Computed values

AlSb (aluminium antimonide) by LDA -> Voigt–Reuss–Hill shear modulus 29.66 GPa, Young's modulus (Voigt–Reuss–Hill average) 75.66 GPa, C11 83.50 GPa, C12 42.53 GPa, C44 38.00 GPa [experiment: shear modulus 31.9 GPa, Young's modulus 83 GPa (polycrystal, 298 K), C11 87.69 GPa (zinc blende, 300 K), C12 44.27 GPa (single crystal, 300 K), C44 41.6 GPa (cubic ZnS structure)]